PBEsol predicts that Au2PtTi3 [P4/mmm] has a DOS within ~0.2 eV of E_F of 1.394 states/eV per atom, a spin polarization P close to the Fermi level of 9.34 % and a highest spin moment of any atom of 0.556 μB.
rev-vdW-DF2 predicts that Al2Ca2Se3Te2 [P-3m1] has a theoretical E_g of 1.6 eV.
LDA gives Al3Ni2 [P63/mmc] (at 6 GPa) a DOS within ~0.2 eV of E_F of 0.442 states/eV per atom.
HSE06 gives BCdLiN2 [I-4m2] an E_form of -0.4 eV atom⁻¹.
PBEsol gives Cu2PtNiAl4 [P4/mmm] a DOS within ~0.4 eV of E_F of 0.240 states/eV per atom.
MACE-MPA-0 (machine-learned potential) gives VMo5Ge2 [P-4m2] a modulus of rigidity (Hill average) of 102.0 GPa, an E_VRH of 268.6 GPa, a single-crystal elastic constant C11 of 421.1 GPa, a single-crystal elastic constant C12 of 169.1 GPa, a single-crystal elastic constant C13 of 156.1 GPa and a single-crystal elastic constant C33 of 396.6 GPa.
vdW-DF2 gives Pt2S2Se4Ti [P3m1] a theoretical minimum direct energy gap of 0.173 eV.
r2SCAN gives CuNb3 [P4/nmm] a lattice parameter a of 3.284 Å, a lattice constant c of 12.28 Å, a ρ_calc of 8.581 g/cm3 and an average nearest-neighbor distance ⟨d_NN⟩ of 2.735 Å.
PBEsol predicts that CPb3Si [Cm] has an E_form of 0.8 eV atom⁻¹.
AM05 gives anhydrous phase B (Mg14O24Si5) (+2% biaxial strain in the (001) plane) a ΔE vs. the undeformed cell of 7.649 meV/atom and a mean in-plane stress σ_∥ (positive = tensile) of 5.989 GPa.
HSE06 gives Pt8Cu [I4/mmm] an E_form of -0.1 eV atom⁻¹.
In the lab, Ce2O2Te (I4/mmm) shows a volume of 21.38 Å³/atom (diffraction). r2SCAN gives Ce2O2Te (cerium oxytelluride) [I4/mmm] a volume of 21 Å³/atom.